First-principles data

GaInAsSb [#156] | PET-OMat-S (machine-learned potential) | lowest q = 0 optical phonon frequency ν_opt (minus sign if imaginary): 39.34 cm-1
InAlGaP3 [#156], 33% unlike-species pairs, P3m1 ordering | PBEsol | average volume per atom: 21.9 Å³/atom
ordered Mg0.5Zn0.5Se [#160], uniaxial strain ε = +1.5% along [0001] | HSE06@PBE | theoretical E_gap: 2.59 eV
Hf3Zr2S10 [C2/m], +2% uniaxial strain along [010] | PBE+D3(BJ) | average electron effective mass: 0.60 m₀
Ga2AlP3 [Cc] | PBEsol | shortest P–neighbor distance in the first coordination shell: 2.356 Å | maximum distance from P to its first-shell neighbors: 2.365 Å
VCa2Ge2O8 [#100] | PBE+U | lattice constant a: 8.573 Å | c lattice constant: 5.185 Å
alpha-W | SCAN | average volume per atom: 15.5 Å³/atom; vs measured: volume 15.85 Å³/atom (diffraction)
Au3Ir3Mn2 [#115], in the Mn2Co3Au3 lattice | LDA (VWN) | DOS near E_F (about ±0.2 eV): 0.810 states/eV per atom | near-E_F spin polarization: 46.92 % | largest atomic spin magnetic moment: 3.425 Bohr magnetons